Computed values

| crystal | symmetry | case | method | remark | result | observed |
|---|---|---|---|---|---|---|
| rhombohedral HfTaCN | R-3m, #166 | (11-20) surface plane, film 7.9 angstroms in thickness | HSE06 hybrid DFT | - | E$_{vac}$ − E$_{F}$ 3.4 eV | - |
| orthorhombic BaUSi$_{2}$O$_{8}$ | Cmcm, #63 | - | MACE-MPA-0 (machine-learned potential) | - | heat of formation -3.2 eV atom⁻¹ | - |
| tetragonal ordered Ta$_{2.5}$Nb$_{0.5}$Rh | P-4m2, #115 | neutral Ta on the Rh site (TaRh), 32-atom supercell, elemental reference states | r²SCAN+SOC | doubtful: it includes the strain energy of another functional's geometry | E$_{f}$ 1.4 eV | - |
| rhombohedral Mo$_{3}$N$_{2}$ | R-3m, #166 | - | r2SCAN meta-GGA | - | unit-cell edge length a 2.850 Å; lattice parameter c 23.89 Å | - |
| tetragonal tantalum arsenide | I4$_{1}$md, #109 | Ca-on-Ta substitution (CaTa), 1/18 substitution | PET-OMat-S (machine-learned potential) | - | substitution energy E$_{sub}$ 0.6 eV | - |
| Nb3Te | Pm-3n | In substituting for Nb, 1 in 24 | HSE06 hybrid DFT | - | D(E) averaged from about 0.4 eV below to about 0.4 eV above E$_{F}$ 0.460 states/eV per atom | - |
| rhombohedral B$_{5}$SbAs$_{4}$ | R3m, #160 | (11-20) surface plane, film 6.9 angstroms in thickness | DFT (PBEsol) | - | theoretical band-gap energy 0.3 eV | - |
| cubic Ag$_{6}$SbAsO$_{8}$ | P23, #195 | - | LAK | doubtful: the cell and its end members may not have kept one structure | E$_{mix}$ (ref. Ag$_{3}$AsO$_{4}$ and Ag$_{3}$SbO$_{4}$, both P-43n) 4.051 meV/atom | - |
| triclinic Ca$_{3}$Pt$_{4}$Zn$_{7}$ | P-1, #2 | Ta-on-Ca substitution (TaCa) (18-fold site), 1/6 substitution | mBEEF | doubtful: it includes the strain energy of another functional's geometry | substitution energy E$_{sub}$ 2.5 eV | - |
| hexagonal Zn$_{2}$In$_{3}$ | P6$_{3}$/mmc, #194 | neutral In on the Zn site (InZn), 30-atom supercell | HSE06 hybrid DFT | - | D(E) averaged from about 0.4 eV below to about 0.4 eV above E$_{F}$ 0.325 states/eV per atom | - |
| orthorhombic BeZnS$_{2}$ | Pmc2$_{1}$, #26 | (010) surface plane, film 18.8 angstroms in thickness | HSEsol | - | theoretical smallest valence-to-conduction band gap at the same k-point 4.196 eV | - |
| orthorhombic ScTaCo$_{2}$Bi$_{2}$ | Pmn2$_{1}$, #31 | (100) surface plane, film 8.6 angstroms in thickness | HSE06 hybrid DFT | - | VBM depth below vacuum 4.4 eV | - |
| AgSeO3 | - | neutral vacant Se site (Va_Se) in a sheet, calculated in a cell of 20 atoms | TM | - | D(E) averaged from about 0.4 eV below to about 0.4 eV above E$_{F}$ 0.440 states/eV per atom | - |
| GeBi2Te4 | R-3m | Ti substituting for Bi, 1 in 8 | rVV10 | - | theoretical largest E$_{g}$ near the Fermi energy 0.504 eV; theoretical energy gap between occupied and unoccupied states 0.029 eV | undoped GeBi2Te4 (R-3m): band gap = 0.2 eV |
| orthorhombic NbRhNi | Amm2, #38 | (010) surface plane, film 3.6 angstroms in thickness | r²SCAN+rVV10 | - | E$_{vac}$ − E$_{F}$ 4.2 eV | - |
| rhombohedral Y$_{4}$Rh$_{2}$Au | R-3m, #166 | (10-11) surface plane, film 4.1 angstroms in thickness | DFT (PBEsol) | - | E$_{vac}$ − E$_{F}$ 2.4 eV | - |
| In2Ga4Te3S3 | Cm | sheet, 1 layer | rVV10 | - | electron band mass 0.25 m_0 | - |
| monoclinic nickel disulfide | P2$_{1}$/c, #14 | ultrathin sheet, 1 monolayer | HSE06 hybrid DFT | - | CBM depth below vacuum 3.7 eV | - |
| trigonal NiCu$_{5}$ | P-3m1, #164 | - | HSE06 hybrid DFT | doubtful: it includes the strain energy of another functional's geometry | heat of formation 0.0 eV atom⁻¹ | - |
| monoclinic InGaB$_{3}$Sb$_{5}$ | Cm, #8 | - | DFT (PBEsol) | - | D(E) averaged from about 0.4 eV below to about 0.4 eV above E$_{F}$ 0.139 states/eV per atom | - |
| Ru6IrAg | P4/mmm | Pt substituting for Ag, 1 in 4 | r²SCAN-L | doubtful: it includes the strain energy of another functional's geometry | substitution energy E$_{sub}$ -2.0 eV | - |
| TiNb | - | (110) thin film, roughly 14 Å in thickness, outermost Nb sites occupied by Fe | DFT-LDA | - | net magnetic moment μ 0.1 μ_B/atom | - |
| alpha-WB | I41/amd | - | HSEsol | - | D(E) averaged from about 0.2 eV below to about 0.2 eV above E$_{F}$ 0.242 states/eV per atom | - |
| trigonal Mg$_{2}$NiO$_{3}$ | P-3m1, #164 | neutral missing O atom (VO) (next to 3 Mg and 3 Ni), 54-atom supercell | HSE06 hybrid DFT | doubtful | theoretical largest E$_{g}$ near the Fermi energy 1.619 eV | - |